Computed values

CuGeAsTe in R3m by PET-MAD-S 1.6 (machine-learned potential) → stiffness matrix element C44 25.17 GPa, ν (Hill average) 0.320, vL (polycrystal) 4.015 km/s, S-wave velocity of the polycrystalline material 2.067 km/s, Debye temperature from elastic constants 236.6 K
Pd3Ag in Pm-3m, -2.25% biaxial strain in the (001) plane, other dimensions held by PBEsol → near-Fermi-level density of states (DOS, window half-width ≈ 0.2 eV) 0.978 states/eV per atom, strain energy per atom 19.56 meV per atom, average in-plane stress (σxx + σyy)/2 (tensile > 0) -9.954 GPa
r-boron nitride, -3% [112̄0] uniaxial strain by rev-vdW-DF2 → calculated smallest valence-to-conduction band gap at the same k-point 4.714 eV; vs measured: BN (hexagonal layered, P63/mmc): smallest direct gap = 6.36 eV (film, 300 K, photocurrent excitation spectroscopy)
Sc2YAl2N5 in R3m by EV93 → electron band mass 0.32 m₀
MgRuCuSn in F4̄3m by PBEsol → heat of formation -0.1 eV/atom
Be₂HgZnSe₄ in P3m1 by r²SCAN → average volume per atom 21 Å³/atom
SrPtP in P6̄m2 by PBEsol → heat of formation -1.1 eV/atom
CsCl-type NiMn by LDA → total magnetic moment per atom 2.2 μ_B/atom
Sn₂S₂SeTe in P3m1 by LDA → average volume per atom 24 Å³/atom
Ta₃TiC₂Sn₂ in P3m1 by PET-OMAD-S (machine-learned potential) → average volume per atom 15 Å³/atom
Sc₂N in I4₁/amd by WC → near-Fermi-level density of states (DOS, window half-width ≈ 0.2 eV) 1.027 states/eV per atom
KAlSbH in R3m, -2% biaxial strain parallel to (0001) by PBEsol (remark: without LO-TO splitting) → highest-frequency Γ mode without LO–TO splitting 1547 cm⁻¹
AlGaN₂ in R3m, +0.8% biaxial strain parallel to (0001) by HSE06 → calculated smallest valence-to-conduction band gap at the same k-point 3.841 eV
AgMnInTe₃ in P1 by PET-OMat-S (machine-learned potential) → incompressibility 36 GPa
MgTe in F-43m, +2.4% biaxial strain in the (001) plane by PBEsol → strain energy per atom 3.753 meV per atom, average in-plane stress (σxx + σyy)/2 (tensile > 0) 0.732 GPa
Li₃AgCl₄ in R3m, -1% biaxial strain parallel to (0001) by r²SCAN → strain perpendicular to the (0001) plane 0.826 %